Simulation summary

chalcopyrite AgInSe₂ (I4̄2d, #122), biaxially strained by +1% in the (110) plane, cell otherwise fixed
functional: r²SCAN
E(ε) − E(0): 1.874 meV atom⁻¹
half-trace of the in-plane stress tensor (compression negative): 1.087 GPa

V₂MoC₂ (Cmc2₁, #36)
functional: SevenNet-l3i5 (machine-learned potential)
minimum optical phonon frequency ω_min at the Γ point (imaginary modes negative): 57.90 cm-1

thortveitite (Sc₂Si₂O₇) (C2/m, #12)
functional: GGA-PBEsol
me*: 1.91 m_0

rhombohedral Bi₂Se₃ (R3̄m, #166)
functional: PBEsol+D3(BJ)
computed minimum direct band gap: 0.383 eV
experiment: band gap 0.3 eV (quintuple-layer structure, ARPES)